- VNbAsP (#44): DFT (PBEsol) density 6.887 g/cm³, mean distance to the nearest neighbour 2.444 Å, lattice constant a 3.251 Å, lattice constant b 3.348 Å, lattice constant c 11.06 Å, mean distance from V to its 6 nearest neighbours 2.456 Å
- TiCrN2 (#123), superlattice with a 3 + 3 repeat: DFT (PBEsol) (remark: not the ground state) density 5.968 g/cm³, mean distance to the nearest neighbour 2.029 Å, lattice constant a 2.936 Å, lattice constant c 12.38 Å, mean distance from Ti to its 6 nearest neighbours 2.085 Å, mean distance from Cr to its 6 nearest neighbours 2.061 Å
- Fe2Pt4CuNi (#51), superlattice with a 2 + 2 repeat: DFT (PBE) density 15.15 g/cm³, mean distance to the nearest neighbour 2.663 Å, lattice constant a 5.523 Å, lattice constant b 3.642 Å, lattice constant c 11.05 Å, mean distance from Ni to its 12 nearest neighbours 2.692 Å
- K2La2BiSb (#25), superlattice with a 2 + 2 repeat: DFT (PBEsol) density 5.346 g/cm³, mean distance to the nearest neighbour 3.323 Å, lattice constant a 4.700 Å, lattice constant b 5.145 Å, lattice constant c 17.65 Å, mean distance from Bi to its 9 nearest neighbours 3.486 Å
- Ta2CuAgS4 (P3m1), 1 + 1 superlattice: DFT (PBE) density 7.894 g/cm³, mean distance to the nearest neighbour 2.393 Å, lattice constant a 3.365 Å, lattice constant c 14.19 Å, mean distance from Cu to its 4 nearest neighbours 2.316 Å, mean distance from Ag to its 4 nearest neighbours 2.672 Å
- Sr2ZrTiO6 (P4/mmm), 1 + 1 superlattice: DFT (PBEsol) density 5.245 g/cm³, mean distance to the nearest neighbour 2.131 Å, lattice constant a 4.031 Å, lattice constant c 7.994 Å, mean distance from Ti to its 6 nearest neighbours 1.979 Å, mean distance from Zr to its 6 nearest neighbours 2.041 Å
- AlGaP2 (#115), superlattice with a 4 + 4 repeat: DFT (PBE) density 3.152 g/cm³, mean distance to the nearest neighbour 2.384 Å, lattice constant a 3.898 Å, lattice constant c 22.00 Å, mean distance from Ga to its 4 nearest neighbours 2.387 Å, mean distance from Al to its 4 nearest neighbours 2.384 Å
- BST50 (BaSrTi2O6) (#166), superlattice with a 2 + 2 repeat: DFT (PBE) density 5.473 g/cm³, mean distance to the nearest neighbour 2.149 Å, lattice constant a 5.637 Å, lattice constant c 27.56 Å, mean distance from Ba to its 12 nearest neighbours 2.834 Å, mean distance from Sr to its 12 nearest neighbours 2.800 Å
- chalcopyrite AgAlSe2 (I-42d): DFT (PBEsol) density 5.048 g/cm³, mean distance to the nearest neighbour 2.455 Å, lattice constant a 5.908 Å, lattice constant c 11.04 Å, mean distance from Se to its 4 nearest neighbours 2.507 Å; vs measured: density = 5.07 g/cm³ (chalcopyrite, X-ray), a = 5.968 Å
- Ag3Au3InSn (#187), superlattice with a 1 + 1 repeat: DFT (r2SCAN) density 12.73 g/cm³, mean distance to the nearest neighbour 2.924 Å, lattice constant a 6.065 Å, lattice constant c 4.702 Å, mean distance from Sn to its 12 nearest neighbours 2.990 Å, mean distance from In to its 12 nearest neighbours 2.989 Å
- PdPtGeSi (#6), superlattice with a 1 + 1 repeat: DFT (PBE) density 10.45 g/cm³, mean distance to the nearest neighbour 2.484 Å, lattice constant a 5.764 Å, lattice constant b 3.602 Å, lattice constant c 6.157 Å, β of the conventional cell 90.03 °
- BaSrMn2O6 (P-6m2), 1 + 1 superlattice: DFT (r2SCAN) density 5.442 g/cm³, mean distance to the nearest neighbour 2.081 Å, lattice constant a 5.589 Å, lattice constant c 4.860 Å, mean distance from Ba to its 12 nearest neighbours 2.901 Å, mean distance from Sr to its 12 nearest neighbours 2.900 Å
- GaInAsSb (#160): DFT (PBEsol) density 5.579 g/cm³, mean distance to the nearest neighbour 2.547 Å, lattice constant a 4.314 Å, lattice constant c 21.12 Å, mean distance from In to its 4 nearest neighbours 2.687 Å
- TaNbCN (Pmm2), 2 + 2 superlattice: DFT (PBE) density 11.07 g/cm³, mean distance to the nearest neighbour 2.243 Å, lattice constant a 2.875 Å, lattice constant b 3.009 Å, lattice constant c 10.39 Å, mean distance from Nb to its 6 nearest neighbours 2.258 Å
- Fe4PdPtNi2 (#123), superlattice with a 2 + 2 repeat: DFT (PBEsol) density 11.03 g/cm³, mean distance to the nearest neighbour 2.565 Å, lattice constant a 3.628 Å, lattice constant c 14.69 Å, mean distance from Pd to its 12 nearest neighbours 2.574 Å, mean distance from Pt to its 12 nearest neighbours 2.578 Å
- MgZnSi2O6 (#8), superlattice with a 1 + 1 repeat: DFT (PBE) density 4.088 g/cm³, mean distance to the nearest neighbour 1.773 Å, lattice constant a 12.15 Å, lattice constant b 2.862 Å, lattice constant c 5.878 Å, β of the conventional cell 106.1 °
- TaNbSi2C4 (#156), superlattice with a 2 + 2 repeat: DFT (PBEsol) density 6.441 g/cm³, mean distance to the nearest neighbour 1.956 Å, lattice constant a 3.204 Å, lattice constant c 21.93 Å, mean distance from Ta to its 4 nearest neighbours 2.072 Å, mean distance from Nb to its 4 nearest neighbours 2.071 Å
- SnPbP2 (P2/m), 1 + 1 superlattice: DFT (PBE) density 5.657 g/cm³, mean distance to the nearest neighbour 2.449 Å, lattice constant a 7.305 Å, lattice constant b 4.226 Å, lattice constant c 7.375 Å, β of the conventional cell 90.35 °
- GdScO3 (P-3m1), 4 + 4 superlattice: DFT (PBE) density 6.477 g/cm³, mean distance to the nearest neighbour 2.225 Å, lattice constant a 3.587 Å, lattice constant c 23.03 Å, mean distance from Gd to its 7 nearest neighbours 2.390 Å, mean distance from Sc to its 7 nearest neighbours 2.274 Å; vs measured: GdScO3 (perovskite, Pnma): density = 6.638 g/cm³ (from unit-cell volume)
- Mg4SiGe (#123), superlattice with a 1 + 1 repeat: DFT (r2SCAN) density 2.579 g/cm³, mean distance to the nearest neighbour 2.744 Å, lattice constant a 4.485 Å, lattice constant c 6.337 Å, mean distance from Ge to its 8 nearest neighbours 2.748 Å, mean distance from Si to its 8 nearest neighbours 2.743 Å
- AgPd (#156), superlattice with a 4 + 4 repeat: DFT (PBE) density 10.77 g/cm³, mean distance to the nearest neighbour 2.820 Å, lattice constant a 2.851 Å, lattice constant c 18.77 Å, mean distance from Ag to its 12 nearest neighbours 2.889 Å, mean distance from Pd to its 12 nearest neighbours 2.829 Å
- Ga3AlP2SbAs (#6), superlattice with a 2 + 2 repeat: DFT (r2SCAN) density 4.479 g/cm³, mean distance to the nearest neighbour 2.417 Å, lattice constant a 6.933 Å, lattice constant b 4.006 Å, lattice constant c 13.21 Å, β of the conventional cell 90.16 °
- TiNbSiGe (#25): DFT (PBE) density 6.260 g/cm³, mean distance to the nearest neighbour 2.634 Å, lattice constant a 3.629 Å, lattice constant b 3.805 Å, lattice constant c 4.638 Å, mean distance from Nb to its 12 nearest neighbours 2.861 Å
- In4AlGaAs4Sb2 (P3m1), 2 + 2 superlattice: DFT (PBEsol) density 5.355 g/cm³, mean distance to the nearest neighbour 2.577 Å, lattice constant a 4.323 Å, lattice constant c 42.12 Å, mean distance from Al to its 4 nearest neighbours 2.601 Å, mean distance from Ga to its 4 nearest neighbours 2.598 Å